DFT results

DFT (LDA) predicts that a neutral missing carbon atom (Va$_\text{C}$) in hexagonal V$_{3}$C$_{2}$Si (P6$_{3}$/mmc) (48-atom cell) has a density of states within about 0.4 eV of the Fermi level of 0.668 states/eV per atom.
SCAN gives cubic Nb-In-Ga compound Nb$_{6}$InGa (Pm-3) a density of states within about 0.4 eV of the Fermi level of 1.177 states/eV per atom.
optB86b-vdW predicts that monoclinic Sc-Au-Al-Zn compound Sc$_{3}$Au$_{2}$Al$_{3}$Zn (Cm) has a density of states within about 0.4 eV of the Fermi level of 0.597 states/eV per atom.
DFT (r2SCAN) predicts that a neutral missing nickel atom (v$_\text{Ni}$) (site 1 of 4) in rhombohedral Ca-Ni-In compound Ca$_{3}$Ni$_{8}$In (R3m) (36-atom cell) has a density of states within about 0.4 eV of the Fermi level of 0.841 states/eV per atom.
DFT (r2SCAN) predicts that Nb3Ni2 (I4/mmm) has a density of states within about 0.4 eV of the Fermi level of 0.926 states/eV per atom.
HISS gives a neutral missing oxygen atom (v$_\text{O}$) (site 2 of 5) in monoclinic tantalum titanium oxide TaTi$_{5}$O$_{12}$ (C2/m) (36-atom cell) (remark: doubtful: the run may have ended in a false, metastable or unconverged electronic or spin state) a density of states within about 0.4 eV of the Fermi level of 0.273 states/eV per atom.
r2SCAN+SOC predicts that rhombohedral gold tin antimonide AuSn$_{2}$Sb (R-3m) has a density of states within about 0.4 eV of the Fermi level of 0.420 states/eV per atom.
DFT (r2SCAN) gives a neutral tungsten antisite on the ruthenium site (W$_\text{Ru}$) (next to 8 Ru, 2 Ta and 2 W) in tetragonal Ta-W-Ru compound TaWRu$_{6}$ (P4/mmm) (32-atom cell) a density of states within about 0.4 eV of the Fermi level of 0.965 states/eV per atom.
hybrid DFT (HSE06) gives 1T-TiSe2 (P-3m1) a density of states within about 0.4 eV of the Fermi level of 0.157 states/eV per atom.
DFT-PBEsol predicts that hexagonal strontium cobalt boride SrCo$_{3}$B$_{2}$ (P6/mmm) has a density of states within about 0.4 eV of the Fermi level of 0.522 states/eV per atom.
SCAN+rVV10 gives trigonal Hf$_{4}$S$_{3}$Se$_{4}$Te (P3m1) a density of states within about 0.4 eV of the Fermi level of 0.187 states/eV per atom.
hybrid DFT (HSE06) predicts that monoclinic Sr₆AuN (C2/m, No. 12) has a density of states within about 0.4 eV of the Fermi level of 0.616 states/eV per atom.
WC gives a neutral arsenic antisite on the gallium site (As$_\text{Ga}$) in monoclinic indium gallium aluminum arsenide InGa$_{2}$AlAs$_{4}$ (C2/m) (32-atom cell) a density of states within about 0.4 eV of the Fermi level of 0.357 states/eV per atom.
r2SCAN+rVV10 gives monoclinic ReHf$_{2}$S$_{3}$Se$_{2}$Te (Cm) a density of states within about 0.4 eV of the Fermi level of 0.212 states/eV per atom.
SOGGA gives Ga substituting for Ge (site 2 of 3) in ZrNi6Ge6 (P-31m) (1 in 18) a density of states within about 0.4 eV of the Fermi level of 0.642 states/eV per atom.
SCAN predicts that silver on the palladium site (Ag$_\text{Pd}$) (site 2 of 3) in rhombohedral Mg-Pd-Sn compound Mg$_{2}$Pd$_{3}$Sn$_{2}$ (R3m) (1 in 12) has a density of states within about 0.4 eV of the Fermi level of 0.364 states/eV per atom.
DFT (LDA) predicts that a neutral native copper interstitial (Cu$_\text{i}$) in hexagonal Sr-Mg-Cu compound SrMgCu$_{2}$ (P6$_{3}$/mmc) (32-atom cell) has a density of states within about 0.4 eV of the Fermi level of 0.461 states/eV per atom.
DFT (r2SCAN) predicts that a neutral missing tin atom (v$_\text{Sn}$) (site 7 of 7) in trigonal Sn$_{7}$Ge$_{6}$Si$_{3}$ (P3m1) (48-atom cell) has a density of states within about 0.4 eV of the Fermi level of 0.163 states/eV per atom.
BEEF-vdW gives gallium on the boron site (Ga$_\text{B}$) in tetragonal scandium rhodium copper boride Sc$_{2}$Rh$_{4}$Cu$_{2}$B (I4/mmm) (1 in 4) a density of states within about 0.4 eV of the Fermi level of 0.369 states/eV per atom.
DFT (r2SCAN) predicts that tetragonal Rh-Cu compound Rh$_{3}$Cu$_{4}$ (I4/mmm) has a density of states within about 0.4 eV of the Fermi level of 0.956 states/eV per atom.
DFT (r2SCAN) gives a neutral missing nickel atom (v$_\text{Ni}$) (site 1 of 3) in orthorhombic Co-Ni-Cu-Al compound CoNi$_{3}$Cu$_{2}$Al$_{6}$ (Amm2) (24-atom cell) a density of states within about 0.4 eV of the Fermi level of 0.378 states/eV per atom.
DFT-PBEsol predicts that monoclinic Sc$_{6}$GeTe$_{2}$S$_{3}$ (C2) has a density of states within about 0.4 eV of the Fermi level of 0.467 states/eV per atom, a shear modulus (Hill average) of 48.88 GPa, a Young's modulus (Hill average) of 123.1 GPa, a highest zone-centre vibration of the computed cell of 325.4 cm⁻¹, an energy of mixing from Sc6GeS5 and Sc6GeTe5 in the C2/m structure of 65.58 meV/atom and a Poisson's ratio (Hill average) of 0.259.
DFT (r2SCAN) gives Au substituting for Pt (next to 3 Ge, 5 Pt and 2 Si) in Pt6Ge3Si (C2/m) (1 in 18) a density of states within about 0.4 eV of the Fermi level of 0.326 states/eV per atom.
Experimentally, FeCaGe2O6 (C2/c) has an ordered moment of 4.4 μB (for Fe, 4 K, neutron powder diffraction). DFT-PBEsol gives monoclinic FeCaGe$_{2}$O$_{6}$ (C2/c) a density of states within about 0.4 eV of the Fermi level of 0.221 states/eV per atom, a spin polarisation near the Fermi level of -94.70 % and a largest spin moment on one atom of 3.485 μB.